rocksalt InN in Fm-3m, constrained to the ScN lattice by MACE-MPA-0 (machine-learned potential) (remark: without LO-TO splitting) => highest-frequency Γ mode without LO–TO splitting 348 1/cm; vs measured: InN (F-43m): highest zone-centre phonon 457 cm⁻¹ (film, Raman scattering)